DFT results

Crystal & Symmetry & Case & Functional & Remark & Result & experimental value \\
\hline
Al$_{3}$La$_{2}$Zn & #166 & keeping the Sc$_{2}$ZnAl$_{3}$ lattice & HISS & - & lowest optical phonon frequency at Γ (imaginary shown as negative) 139.1 cm^-1 & - \\
CaCu$_{2}$Se$_{2}$ & #164 & - & HSE06 & - & formation energy -1.04 eV/atom & - \\
Sr4SeTe2S & Cmmm & - & HSE06 & - & theoretical band gap 2.70 eV & - \\
K$_{2}$NbO$_{6}$Ta & #160 & - & r²SCAN & - & bulk elastic modulus 146 GPa & - \\
Zr3MoSi2Ge2 & Pmm2 & - & SCAN+rVV10 & - & formation energy -0.45 eV/atom & - \\
CoCu$_{5}$ & #65 & - & r²SCAN & without LO-TO splitting & highest-frequency Γ mode without LO–TO splitting 262 cm^-1 & - \\
Cd4S3Se & Pmm2 & - & PBEsol & doubtful & static relative permittivity 10.3 & - \\
Ag$_{5}$Ca & #216 & - & PBEsol & without LO-TO splitting & highest-frequency Γ mode without LO–TO splitting 252 cm^-1 & - \\
Cs$_{3}$O$_{2}$S$_{2}$Ta & #44 & P = 2 GPa & r2SCAN+D3(BJ) & - & theoretical E$_{g}$^dir 3.930 eV & - \\
HfInNV & #164 & - & PBEsol & - & formation energy -0.91 eV/atom & - \\
AgZnZr$_{2}$ & #123 & - & SOGGA & - & average DOS within approximately ±0.2 eV of the Fermi level 0.946 states/eV per atom; Fermi-surface average of v$_{F}$ 3.577 10⁵ m/s & - \\
AgIrRu$_{2}$ & #47 & - & PBEsol & without LO-TO splitting & highest-frequency Γ mode without LO–TO splitting 212 cm^-1 & - \\
AsCa$_{2}$MgN & #123 & keeping the Ca$_{2}$MgNSb lattice & SevenNet-0 (machine-learned potential) & without LO-TO splitting & highest-frequency Γ mode without LO–TO splitting 398 cm^-1 & - \\
LaMnSbO6 & P312 & -2% biaxial strain in the (10-10) plane & mBJ & - & magnetization M 0.33 μB per atom & - \\
oxide argyrodite BrLi$_{6}$O$_{5}$P & - & - & r²SCAN & - & formation energy -2.34 eV/atom & - \\
AlGaS$_{4}$Sr & #125 & - & PET-OMAD-S (machine-learned potential) & - & bulk elastic modulus 38 GPa & - \\
chalcopyrite-type P$_{2}$SiZn & - & - & LDA & - & theoretical band gap 1.11 eV & band gap 2.07 eV (experimental pseudodirect gap quoted from Landolt-Börnstein) \\
Mg2RuIn3 & R-3m & - & PBEsol & - & average DOS within approximately ±0.4 eV of the Fermi level 0.422 states/eV per atom; VRH shear modulus G 36.87 GPa; Young's modulus (Voigt–Reuss–Hill average) 95.85 GPa; elastic stiffness coefficient c$_{11}$ 108.1 GPa; elastic stiffness coefficient c$_{12}$ 53.63 GPa; elastic stiffness coefficient c$_{13}$ 59.81 GPa & - \\
Mo3WO12 & Cm & at 6 GPa & r²SCAN & - & cell parameter a 10.59 Å; b lattice parameter 10.58 Å; lattice parameter c 3.866 Å; ρ$_{calc}$ 5.092 g/cm3; mean nearest-neighbour (NN) spacing 1.753 Å; min. Mo–1NN distance 1.722 Å & - \\
wurtzite MgTe & - & under biaxial strain of -1.5% in the (0001) plane & r²SCAN & - & cell parameter a 4.504 Å; lattice parameter c 7.542 Å; ρ$_{calc}$ 3.807 g/cm3; mean nearest-neighbour (NN) spacing 2.777 Å; min. Te–1NN distance 2.777 Å; largest Te–ligand distance in the first coordination shell 2.797 Å & unstrained MgTe (wurtzite, P63mc): a = 4.54, c = 7.39 Å (298 K), density 3.85 g/cm³ \\
Cd$_{5}$MgS$_{4}$Te$_{2}$ & #8 & - & r²SCAN & - & formation energy -0.82 eV/atom & - \\
LiNbO3-type O$_{3}$TiZn & #161 & - & rigid-ion Morse (force field) & - & volume 10.1 Å3/atom & - \\
Rb2SrSe2O8 & R-3m & - & AM05 & doubtful & hole effective mass m$_{h}$* harmonically averaged over directions 8.104 m_0 & - \\
HfS$_{4}$Se$_{2}$V$_{2}$ & #164 & keeping the HfZr$_{2}$S$_{4}$Se$_{2}$ lattice & HSE06+D3(BJ) & - & theoretical band gap 0.00 eV & - \\
MoV$_{5}$ & #164 & under biaxial strain of -1.2% in the (0001) plane & PBEsol & - & volume 13.2 Å3/atom & - \\
CdS$_{3}$SeZn$_{3}$ & #160 & - & PET-OMat-S+D3(BJ) (machine-learned potential) & - & VRH shear modulus G 26.65 GPa; Young's modulus (Voigt–Reuss–Hill average) 70.70 GPa; elastic stiffness coefficient c$_{11}$ 111.4 GPa; elastic stiffness coefficient c$_{12}$ 51.28 GPa; elastic stiffness coefficient c$_{13}$ 41.78 GPa; elastic stiffness coefficient c$_{33}$ 117.5 GPa & - \\
CaZn2P2 & P-3m1 & - & HSE06@PBE & - & theoretical E$_{g}$^dir 1.924 eV & - \\
Li3Ga & Fm-3m & -3.6% biaxial strain in the (110) plane, other dimensions held & r²SCAN & - & lowest optical phonon frequency at Γ (imaginary shown as negative) 216.8 cm^-1 & - \\
Ga$_{3}$La$_{4}$Si$_{5}$ & #8 & keeping the Sc$_{4}$Ga$_{3}$Si$_{5}$ lattice & r²SCAN & - & average DOS within approximately ±0.4 eV of the Fermi level 0.522 states/eV per atom & - \\
Br$_{4}$I$_{2}$InTlZn & #5 & - & r²SCAN & - & theoretical band gap 2.49 eV & - \\
Ir$_{2}$MnSc$_{2}$Sn & #164 & - & r²SCAN & - & magnetization M 0.70 μB per atom & - \\
As$_{2}$BaNi & #63 & - & HSE06 & - & volume 21.4 Å3/atom & - \\